DFT results

compound; symmetry; system; functional; result; observed
C3S8; P-1; at 1 GPa; r2SCAN+D3(BJ); "lattice constant a 4.201 Å; lattice constant b 9.022 Å; lattice constant c 11.52 Å; density 2.296 g/cm³; mean distance to the nearest neighbour 1.742 Å"; C3S8 (P-1): a = 4.42, b = 9.136, c = 11.762 Å (X-ray diffraction, on the paper's own axes)
Nb2Mo2CN3; P3m1, No. 156; at 3 gigapascals; DFT (r2SCAN); "lattice constant a 2.912 Å; lattice constant c 11.47 Å; density 8.508 g/cm³; mean distance to the nearest neighbour 2.175 Å; shortest distance from C to its first shell of neighbours 2.215 Å; longest distance from C to its first shell of neighbours 2.220 Å"; -
Fe2PtAl3; P4/mmm; -; DFT (r2SCAN); "lattice constant a 2.912 Å; lattice constant c 8.726 Å; density 8.698 g/cm³; mean distance to the nearest neighbour 2.476 Å; shortest distance from Al to its first shell of neighbours 2.428 Å; longest distance from Al to its first shell of neighbours 2.912 Å"; -
TaOsAgO6; P312, No. 149; -; DFT (r2SCAN); "lattice constant a 5.228 Å; lattice constant c 4.804 Å; density 8.398 g/cm³; mean distance to the nearest neighbour 1.999 Å; shortest distance from Ag to its first shell of neighbours 2.354 Å; longest distance from Ag to its first shell of neighbours 2.354 Å"; -
orthorhombic FeSi2; -; under biaxial strain of +1.5% in the (100) plane; hybrid DFT (HSE06); "lattice constant a 9.710 Å; lattice constant b 7.765 Å; lattice constant c 7.843 Å; density 5.032 g/cm³; mean distance to the nearest neighbour 2.318 Å; shortest distance from Si to its first shell of neighbours 2.317 Å"; "FeSi2 (Cmce): a = 9.879, b = 7.799, c = 7.839 Å (on the paper's own axes); unstrained FeSi2 (Cmce): density = 4.74 g/cm³"
C14H8Fe2N6O4S4; P-1, No. 2; at 6 gigapascals; HSE06+D3; "lattice constant a 7.304 Å; lattice constant b 7.948 Å; lattice constant c 8.010 Å; density 2.399 g/cm³; mean distance to the nearest neighbour 1.255 Å; shortest distance from Fe to its first shell of neighbours 1.733 Å"; C14H8Fe2N6O4S4 (P-1): a = 7.395, b = 8.274, c = 9.153 Å (single crystal, 273 K, single-crystal X-ray diffraction, on the paper's own axes)
Ga5H9; I4mm, No. 107; at 1 gigapascals; HSE06+D3; "lattice constant a 8.476 Å; density 2.803 g/cm³; mean distance to the nearest neighbour 1.592 Å; shortest distance from Ga to its first shell of neighbours 1.511 Å; longest distance from Ga to its first shell of neighbours 1.527 Å"; -
Pb2BiTaO6; P4/mmm; at 2 GPa; DFT (r2SCAN); "lattice constant a 4.214 Å; lattice constant c 8.460 Å; density 9.951 g/cm³; mean distance to the nearest neighbour 2.221 Å; shortest distance from Bi to its first shell of neighbours 2.107 Å; longest distance from Bi to its first shell of neighbours 2.306 Å"; -
SnPtS2Te2; Imm2, No. 44; -1% strain applied along the [010] axis; DFT (r2SCAN); "lattice constant a 7.673 Å; lattice constant b 7.764 Å; lattice constant c 10.69 Å; density 6.602 g/cm³; mean distance to the nearest neighbour 2.560 Å; shortest distance from Sn to its first shell of neighbours 2.593 Å"; -
CsCl-type SnTe; -; -; DFT (r2SCAN); "lattice constant a 3.882 Å; density 6.991 g/cm³; mean distance to the nearest neighbour 3.362 Å"; SnTe (Fm-3m): density = 6.45 g/cm³ (298 K)
Hf2FeAl; P4/mmm, No. 123; parallel (FM) spin order; DFT (PBEsol); "lattice constant a 3.175 Å; lattice constant c 6.640 Å; density 10.91 g/cm³; mean distance to the nearest neighbour 2.746 Å"; -
Ba2BiTaO6; C2/m, No. 12; +2% strain applied along the [100] axis; DFT (PBEsol); "lattice constant a 10.60 Å; lattice constant b 5.989 Å; lattice constant c 6.115 Å; density 8.063 g/cm³; mean distance to the nearest neighbour 2.162 Å; shortest distance from O to its first shell of neighbours 1.996 Å"; -
α-GeSe; -; -; r2SCAN+rVV10; "lattice constant a 11.00 Å; lattice constant b 3.805 Å; lattice constant c 4.534 Å; density 5.306 g/cm³; mean distance to the nearest neighbour 2.557 Å; shortest distance from Se to its first shell of neighbours 2.557 Å"; a = 10.79, b = 3.82, c = 4.38 Å (diffraction, on the paper's own axes), density = 5.6 g/cm³
gamma-TiAl; P4/mmm, No. 123; +1.5% strain applied along the [110] axis; DFT (r2SCAN); "lattice constant a 2.830 Å; lattice constant c 4.035 Å; density 3.847 g/cm³; mean distance to the nearest neighbour 2.828 Å; shortest distance from Ti to its first shell of neighbours 2.828 Å; longest distance from Ti to its first shell of neighbours 2.855 Å"; "TiAl (tetragonal P4/mmm): a = 2.826, c = 4.074 Å (phase in multiphase Dy-doped Ti-Al alloy, XRD Rietveld refinement); unstrained TiAl (γ, P4/mmm): density = 3.83 g/cm³"
Ti2Se3; R-3m; -; r2SCAN+rVV10; "lattice constant a 3.623 Å; lattice constant c 27.07 Å; density 5.385 g/cm³; mean distance to the nearest neighbour 2.559 Å; shortest distance from Ti to its first shell of neighbours 2.550 Å; longest distance from Ti to its first shell of neighbours 2.598 Å"; -
ordered TiSe0.5S0.5; P-3m1, No. 164; -; DFT (r2SCAN); "lattice constant a 3.350 Å; lattice constant c 26.30 Å; density 5.374 g/cm³; mean distance to the nearest neighbour 2.527 Å"; -
ordered Mg0.5Zn0.5O; C2/m, No. 12; at 16 gigapascals; DFT (r2SCAN); "lattice constant a 19.17 Å; lattice constant b 2.923 Å; lattice constant c 5.060 Å; density 5.724 g/cm³; mean distance to the nearest neighbour 2.053 Å; shortest distance from Zn to its first shell of neighbours 2.072 Å"; -
Ni8PdAuSn2; P-1, No. 2; at 5 gigapascals; DFT (r2SCAN); "lattice constant a 4.480 Å; lattice constant b 5.936 Å; lattice constant c 6.461 Å; density 11.12 g/cm³; mean distance to the nearest neighbour 2.542 Å; shortest distance from Au to its first shell of neighbours 2.569 Å"; -
triclinic CuWO4; P-1; -; DFT (r2SCAN); "lattice constant a 4.703 Å; lattice constant b 4.890 Å; lattice constant c 5.862 Å; density 7.741 g/cm³; mean distance to the nearest neighbour 1.859 Å"; a = 4.709, b = 5.845, c = 4.884 Å (triclinic cuproscheelite, powder x-ray diffraction, on the paper's own axes), density = 7.5 g/cm³ (298 K)
Sc3UCo6Ge2; P3m1; +3% biaxial strain in the (0001) plane; DFT (r2SCAN); "lattice constant a 5.199 Å; lattice constant c 7.402 Å; density 8.354 g/cm³; mean distance to the nearest neighbour 2.484 Å; shortest distance from Co to its first shell of neighbours 2.371 Å; longest distance from Co to its first shell of neighbours 3.005 Å"; -
beta-Nb2C; P-31m; at 6 GPa; DFT (r2SCAN); "lattice constant a 5.389 Å; lattice constant c 4.909 Å; density 7.984 g/cm³; mean distance to the nearest neighbour 2.172 Å; shortest distance from Nb to its first shell of neighbours 2.170 Å; longest distance from Nb to its first shell of neighbours 2.191 Å"; "Nb2C (hexagonal, P-31m) at ambient pressure: a = 5.417, c = 4.972 Å; Nb2C (phase not stated) at ambient pressure: density = 7.85 g/cm³ (X-ray)"
IrCo8; I4/mmm, No. 139; -; DFT (PBEsol); "lattice constant a 7.452 Å; lattice constant c 3.510 Å; density 11.31 g/cm³; mean distance to the nearest neighbour 2.427 Å; shortest distance from Co to its first shell of neighbours 2.413 Å; longest distance from Co to its first shell of neighbours 2.550 Å"; -
TaNbPdS6; Cm; -; r2SCAN+rVV10; "lattice constant a 11.88 Å; lattice constant b 3.280 Å; lattice constant c 9.982 Å; density 5.426 g/cm³; mean distance to the nearest neighbour 2.402 Å; β of the conventional cell 115.7 °"; -
NaLaRuH6; F-43m, No. 216; -; DFT (PBEsol); "lattice constant a 7.217 Å; density 4.753 g/cm³; mean distance to the nearest neighbour 1.895 Å"; -